Simulation summary

* Rb₂S₃ [No. 36]: GLLB-SC calculated band gap 2.87 eV
* Mo2ReS3Se3, sheet, -2% biaxial strain in its plane: PBE calculated band gap 0.00 eV
* Fe₃Co₃Zn₂C₂ [No. 99]: PBE calculated band gap 0.00 eV
* GeSi₂ [No. 8]: SCAN calculated band gap 0.75 eV
* Rb₄PdPtC₄ [No. 12], under +1.5% shear between [010] and [100]: HSE06@PBE calculated band gap 2.21 eV
* BaCdTe2 [R-3m], at 6 GPa: PBE0@PBE calculated band gap 2.57 eV
* CdAlGaS4 [I-4], -1% biaxial strain in the (110) plane: HSEsol calculated band gap 3.45 eV
* quartz (SiO₂) [No. 154], (0001) plane strained biaxially by -1%: r2SCAN calculated band gap 6.55 eV [experiment: unstrained SiO2 (P3221): optical gap 9.65 eV (low-loss EELS onset)]